First-principles data

We ran PBEsol on zirconium platinum gallium phosphide (Zr2Pt2GaP) in I-42d, tetragonal (remark: without LO-TO splitting) and found that its ω_max(Γ) is 276 cm-1.

We ran PET-OMAD-S (machine-learned potential) on calcium tin nitride (CaSnN2) in I-42d, tetragonal (remark: without LO-TO splitting) and found that its ω_max(Γ) is 642 cm-1.

When MnFePt in Imm2 is calculated with PBEsol (remark: not the ground state; doubtful: the cells may be in different spin or electronic states, so their differences needn't come from the stated change; without LO-TO splitting), the ω_max(Γ) is 273 cm-1.

We ran SevenNet-l3i5 (machine-learned potential) on TaNbMo2 in F-43m (remark: without LO-TO splitting) and found that its ω_max(Γ) is 176 cm-1.

We ran HSE06 on Ta2V3Mn in R-3m (on the lattice of Zr2V3Mn) (remark: without LO-TO splitting) and found that its ω_max(Γ) is 362 cm-1.

When hexagonal diamond Si ((11-20)-plane biaxial strain: -1%) is calculated with HSE06 (remark: without LO-TO splitting), the ω_max(Γ) is 532 cm-1. Measurements on unstrained Si (4-layer polytype, P63/mmc) find a highest zone-centre phonon of 516 cm⁻¹ (powder, Raman at room temperature).

When ZnGaSbTe in R3m, rhombohedral is calculated with PBEsol (remark: without LO-TO splitting), the ω_max(Γ) is 223 cm-1.

When LaGaSeS in Pm is calculated with MACE-MPA-0 (machine-learned potential) (remark: without LO-TO splitting), the ω_max(Γ) is 205 cm-1.

We ran PBEsol on MgAlGaSnAs4 in I-4, tetragonal (remark: without LO-TO splitting) and found that its ω_max(Γ) is 329 cm-1.

When barium magnesium copper arsenide (Ba3Mg2Cu2As4) in P-3m1, trigonal is calculated with HSE06 (remark: without LO-TO splitting), the ω_max(Γ) is 290 cm-1.

When lanthanum gallium selenide (LaGaSe2) in P21/m, monoclinic is calculated with PET-OMAD-S (machine-learned potential) (remark: without LO-TO splitting), the ω_max(Γ) is 204 cm-1.

We ran PBEsol on CdZn3S3Te in Cm (remark: without LO-TO splitting) and found that its ω_max(Γ) is 302 cm-1.

When Pb3Zn2Se2Te3 in R3m is calculated with r2SCAN (remark: without LO-TO splitting), the ω_max(Γ) is 188 cm-1.

We ran PBEsol on half-Heusler NbIrSn (remark: without LO-TO splitting) and found that its ω_max(Γ) is 197 cm-1.

When Ca2Ga4SO7 in R3m is calculated with r2SCAN (remark: without LO-TO splitting), the ω_max(Γ) is 691 cm-1.

When Sn4SSe3 in R-3m is calculated with PET-OMat-S (machine-learned potential) (remark: without LO-TO splitting), the ω_max(Γ) is 196 cm-1.

We ran PBEsol on SrCaAlGa intermetallic in F-43m, cubic (remark: without LO-TO splitting) and found that its ω_max(Γ) is 194 cm-1.

When gallium aluminum selenide (GaAlSe3) in R32, rhombohedral is calculated with PET-OMAD-S (machine-learned potential) (remark: without LO-TO splitting), the ω_max(Γ) is 308 cm-1.

When FeSi2 in Fm-3m (+1% biaxial strain in the (111) plane) is calculated with HSEsol (remark: without LO-TO splitting), the ω_max(Γ) is 335 cm-1.

We ran PET-OMAD-S (machine-learned potential) on BaMgAl3 in I-4m2 (remark: without LO-TO splitting) and found that its ω_max(Γ) is 319 cm-1.

When Ti3IrRh2 in P4/mmm is calculated with PBEsol (remark: without LO-TO splitting), the ω_max(Γ) is 283 cm-1.

When half-Heusler ScPtSb is calculated with r2SCAN (remark: without LO-TO splitting), the ω_max(Γ) is 228 cm-1.

We ran PBEsol on zincblende GaAs (remark: without LO-TO splitting) and found that its ω_max(Γ) is 264 cm-1. In the lab, it shows a highest zone-centre phonon of 268.2 cm⁻¹ (far-infrared ellipsometry).

We ran HSE06 on Ag2ZnSnS4 in Pc (+1.5% biaxial strain in the (001) plane, other dimensions held) (remark: without LO-TO splitting) and found that its ω_max(Γ) is 349 cm-1.

When gallium aluminum nitride (GaAlN2) in P4/mmm, tetragonal is calculated with PET-OMat-S (machine-learned potential) (remark: without LO-TO splitting), the ω_max(Γ) is 628 cm-1.

When mercury zinc selenide (HgZnSe2) in Cm, monoclinic (under 2 GPa) is calculated with r2SCAN (remark: without LO-TO splitting), the ω_max(Γ) is 226 cm-1.

When Al5AsSb4 in R3m, rhombohedral (shear strain of +2.25% between the [0001] and [11-20] directions) is calculated with PBEsol (remark: without LO-TO splitting), the ω_max(Γ) is 353 cm-1.

We ran r2SCAN on yttrium scandium tungsten oxide (YSc5WO12) in P1, triclinic ((001)-plane biaxial strain: +1%) (remark: without LO-TO splitting) and found that its ω_max(Γ) is 826 cm-1.

When As2Se3 in Pnma, orthorhombic (lattice parameters set to As2S3 values) is calculated with PET-OMat-S+D3(BJ) (machine-learned potential) (remark: without LO-TO splitting), the ω_max(Γ) is 257 cm-1.

We ran PBE0 on NaAlAsH in P63mc, hexagonal (remark: without LO-TO splitting) and found that its ω_max(Γ) is 1669 cm-1.

When HfPd in P4/nmm is calculated with PBEsol (remark: without LO-TO splitting), the ω_max(Γ) is 160 cm-1.

When B5N4P in Imm2, orthorhombic is calculated with r2SCAN (remark: without LO-TO splitting), the ω_max(Γ) is 1140 cm-1.